First-principles data

PET-OMat-S (machine-learned potential) predicts that orthorhombic CsRbTlSb [Imm2, no. 44] (remark: without LO-TO splitting) has a highest-frequency Γ mode without LO–TO splitting of 105 cm^-1.

PET-MAD-S 1.6 (machine-learned potential) gives tetragonal La4SnSe3 (100) [I4/mmm, no. 139] (film thickness 15.4 Å) a γ_surf of 0.54 J/m^2.

r²SCAN+rVV10 predicts that a neutral S-on-W antisite in WMoS2Te2 [P-3m1] (48-atom cell) has a mean radial displacement of the defect's first coordination shell (positive outward) of 0.122 angstrom and a largest displacement of a host atom of 0.193 angstrom.

DFT-HSE06 gives the (100) surface of NaLaTiO4 [P4/nmm] (9.4 Å film) a VBM depth below vacuum of 5.61 eV.

SevenNet-0 (machine-learned potential) predicts that Y2CoRh3B4C2 [C222] has a GH of 35.38 GPa, an E_Hill of 100.2 GPa, a largest normal-mode wavenumber at the simulation cell's Brillouin-zone center of 1317 cm^-1, an alloy formation enthalpy from the I4/mmm parent compounds YRh2B2C and YCo2B2C of 15.20 meV atom⁻¹, a Poisson's ratio νH in the Hill approximation of 0.415 and a longitudinal sound speed in the polycrystalline material of 5.894 km s⁻¹.

HSE06+D3(BJ) predicts that an isolated sheet of monoclinic VSn2S5Se [Cm, no. 8] (layer count 1) (remark: doubtful: it includes the strain energy of another functional's geometry) has an E_form of -0.52 eV per atom.

DFT-PBEsol predicts that FrNa2SbS4 [I-42m] has a K0 of 21 GPa.

DFT-HSE06 gives tetragonal WMo8 [I4/mmm, no. 139] a theoretical bandgap energy of 0.00 eV.

r²SCAN+SOC predicts that a neutral Ru vacancy (next to 2 Ir and 10 Ru) in hexagonal Ru5Ir [P-62m, no. 189] (supercell of 36 atoms, under iridium-rich conditions) has an E_f of 2.53 eV.

DFT-HSE06 predicts that tetragonal YbNi2Si2 [I4/mmm, no. 139] has a N(E) within ~0.4 eV of EF of 0.529 states/eV per atom.

HSE03 predicts that tetragonal TaMnPt2 (100) [I4/mmm, no. 139] (film thickness 7.7 Å) has a theoretical bandgap energy of 0.00 eV.

GAM gives tetragonal Cd2SnSe4 [I-42m, no. 121] a theoretical largest spacing between adjacent energy levels near the Fermi level of 1.242 eV and a theoretical energy of the lowest unoccupied state relative to the highest occupied state of 1.242 eV.

optB88-vdW predicts that a Cu substitutional on Au in tetragonal Ba2CaAu [P4/mmm, no. 123] (1/8 substitution) has a substitutional energy of 1.49 eV.

DFT-r2SCAN predicts that the (0001) surface of La2Se3 [R-3c] (6.5 Å film) has a γ_surf of 0.68 J/m^2.

DFT-r2SCAN gives a neutral Cs self-interstitial in trigonal CsScHgF6 [P312, no. 149] (27-atom cell, μi = μi(pure element)) an E_f of -2.33 eV.

r²SCAN+D4 gives orthorhombic CaAuIn (100) [Pnma, no. 62] (film thickness 14.6 Å) a work function φ of 2.81 eV.

mTASK gives a Cd substitutional on Y in perovskite YGaO3 (1/8 substitution) a net spin magnetization integrated over the cell of 1 μB and a maximum atom-resolved spin moment of 0.332 μB.

DFT-r2SCAN predicts that a neutral Al antisite on the Rh site in trigonal Hf3Rh2PdAl3 [P31m, no. 157] (supercell of 27 atoms) has a N(E) within ~0.4 eV of EF of 0.387 states/eV per atom.

PET-OMAD-S (machine-learned potential) predicts that Hf2Rh6C [Fm-3m] has a GH of 98.96 GPa, an E_Hill of 259.0 GPa, a C11 of 328.9 GPa, a C12 of 173.9 GPa, a C44 of 116.5 GPa and a Poisson's ratio νH in the Hill approximation of 0.309.

DFT-HSE06 predicts that a neutral Zn vacancy in ZnCN2 [R-3m] (32-atom cell) (remark: doubtful: the run may have ended in a false, metastable or unconverged electronic or spin state) has a theoretical largest spacing between adjacent energy levels near the Fermi level of 3.253 eV and a theoretical energy of the lowest unoccupied state relative to the highest occupied state of 0.000 eV. Experiment gives undoped ZnCN2 (I-42d) a band gap of 4.32 eV (indirect gap).

optB86b-vdW predicts that a neutral Bi vacancy (site 1 of 2) in BaBi4O6Cl2 [I4/mmm] (26-atom cell, from the pure elements) (remark: doubtful: it includes the strain energy of another functional's geometry) has an E_f of 4.73 eV.

PET-MAD-S 1.6 (machine-learned potential) gives trigonal Sc2Ir3Ga (10-10) [P-3m1, no. 164] (film thickness 11.5 Å) a γ_surf of 2.33 J/m^2.

DFT-PBEsol predicts that triclinic Zn4In4GaGe3 [P1, no. 1] has an average distance between Ge and its 4 nearest neighbours of 2.662 angstrom.

DFT-r2SCAN gives the (010) surface of MoBiO4 [Pnc2] (5.4 Å film) a mean NN distance of 1.903 angstrom, a vertical distance between the film's topmost and bottommost nuclei of 4.558 angstrom and a shortest interatomic contact of 1.759 angstrom.

DFT-r2SCAN gives hexagonal PbO [P63mc, no. 186] (remark: doubtful: it includes the strain energy of another functional's geometry) an E_form of -1.18 eV per atom. In experiments on PbO (litharge, P4/nmm), the formation enthalpy is -219 kJ/mol, or -1.13 eV/atom (298 K).

DFT-r2SCAN predicts that a Fe substitutional on Ti in monoclinic MgLu2TiO6 [P21/c, no. 14] (1/4 substitution) (remark: doubtful) has a substitutional energy of 6.07 eV.

mBEEF predicts that a Ni substitutional on Pd (site 3 of 4) in tetragonal CaMg2Pd9 [P4/mmm, no. 123] (1/18 substitution) (remark: doubtful: it includes the strain energy of another functional's geometry) has a substitutional energy of 0.40 eV.

r²SCAN+D4 gives monoclinic Cd3Zn2S5 (100) [C2, no. 5] (film thickness 8.9 Å) a VBM depth below vacuum of 6.24 eV.

DFT-PBEsol predicts that monoclinic Na2Li2IrO4 (001) [C2/m, no. 12] (film thickness 6.0 Å) has a work function φ of 2.61 eV.

r²SCAN+rVV10 predicts that trigonal Ca3N2 (11-20) [P-3m1, no. 164] (film thickness 7.7 Å) has an electron affinity of 2.03 eV.

r²SCAN+rVV10 predicts that a Sb substitutional on Se (site 2 of 5) in trigonal Nb2Mo2S3Se5 [P3m1, no. 156] (1/15 substitution) has a substitutional energy of 1.98 eV.

DFT-PBEsol gives the (100) surface of Cs2HgSnTe4 [I-42m] (13.5 Å film) an electron affinity of 4.12 eV.